Compound & Symmetry & Case & measured & Method & Remark & Result \\
\hline
YbHfO$_3$ & Pnma & - & - & r2SCAN & - & net magnetic moment 0.00 μB per atom \\
K2MoF6 & C2/m & - & - & r2SCAN+U & - & volume 18.8 Å³ per atom \\
LuCo$_2$Si$_2$ & I4/mmm & - & - & r2SCAN & - & bulk modulus 167 GPa \\
Pt$_2$RhSi & C2/m & - & - & r2SCAN & - & formation energy -0.56 eV per atom \\
LTO La$_2$NiO$_4$ & - & double counting: following, kelvin: 600 & La2NiO4 (Cmce): optical gap = 4.0 eV (for charge-transfer excitations, at an unstated temperature) & PBEsol+DMFT at 600 K, paramagnetic & - & paramagnet's gap by DMFT 1.6 eV; paramagnet's largest lasting local moment along one axis by DMFT 1.8 μB; largest instantaneous local moment along one axis by DMFT 1.89 μB \\
rhodium orthovanadate (RhVO$_4$) & Cmcm & - & - & r2SCAN & - & energy above competing phases 34 meV/atom \\
nickel dichloride (NiCl$_2$) & Pnnm & - & NiCl2 (R-3m): volume = 20.31 Å³/atom (diffraction) & r2SCAN+U & - & volume 19.4 Å³ per atom \\
LaHgF$_5$ & P$\bar{6}$m2 & - & - & HSE06 & - & calculated band gap 3.97 eV \\
Cs$_3$MnBr$_5$ & I4/mcm & - & - & r2SCAN+U & the magnetic order is undecided & largest atomic moment 4.41 μB; magnetisation 0.16 T; lead of parallel spins over the best other order 0.0 meV per magnetic atom \\
V2WO6 & P42/mnm & - & density = 6.64 g/cm³ (trirutile, powder, X-ray density) & r2SCAN & - & density 6.69 g/cm³; energy above competing phases -21 meV/atom; cohesive energy 6.36 eV/atom \\
Mn2Co5As & P4/mmm & - & - & r2SCAN & - & formation energy -0.14 eV per atom \\
BaAcScHfO$_6$ & R3 & - & - & HSE06 & - & calculated band gap 5.63 eV \\
LaMn$_2$AsF$_4$ & R3m & - & - & r2SCAN+U & the magnetic order is undecided & largest atomic moment 4.01 μB; magnetisation 0.70 T; size of the spin polarisation at Fermi level 47 %; lead of parallel spins over the best other order 1 meV per magnetic atom \\
Li$_3$Fe$_5$O$_8$ & C2/m & - & - & r2SCAN+U & - & density 4.70 g/cm³; energy above competing phases 29 meV/atom \\
CsAgF$_2$ & R$\bar{3}$m & - & - & HSE06 & - & calculated band gap 4.43 eV \\
aluminium orthoborate (AlBO$_3$) & P2$_1$/c & - & - & G0W0 with the Bethe-Salpeter equation (from r2SCAN) & - & calculated optical gap by G0W0 and the Bethe-Salpeter equation 9.25 eV; energy of the lowest direct exciton by G0W0 and the Bethe-Salpeter equation 9.25 eV; calculated binding energy of the exciton that the optical gap counts 0.63 eV \\
barium zirconium borate (BaZr(BO$_3$)$_2$) & R$\bar{3}$m & - & - & DD-r2SCANH with spin-orbit coupling & - & calculated band gap 7.41 eV \\
Tl$_2$TeBr$_6$ & I4/m & - & - & r2SCAN & - & density 5.52 g/cm³; energy above competing phases 7 meV/atom; cohesive energy 2.30 eV/atom \\
TlCuS & P4/nmm & compare: structure & - & PBEsol against the same structure & - & energy in PBEsol above the lower structure in its try's report 16 meV per atom \\
β-beryllium monoxide & - & - & volume = 6.97 Å³/atom (diffraction) & r2SCAN & - & volume 7.1 Å³ per atom \\
siderite (iron(II) carbonate) & R$\bar{3}$c & - & density = 3.85 g/cm³ (siderite) & r2SCAN & - & density 3.98 g/cm³; energy above competing phases 23 meV/atom; cohesive energy 5.60 eV/atom \\
Pt$_3$VO$_8$ & P2/m & - & - & r2SCAN & - & density 10.02 g/cm³; energy above competing phases 14 meV/atom; cohesive energy 4.85 eV/atom \\
NaAlH$_2$ & Cmcm & - & - & r2SCAN & - & formation energy -0.15 eV per atom \\
Ta$_3$Os & P4/mmm & - & - & r2SCAN & - & bulk modulus 255 GPa \\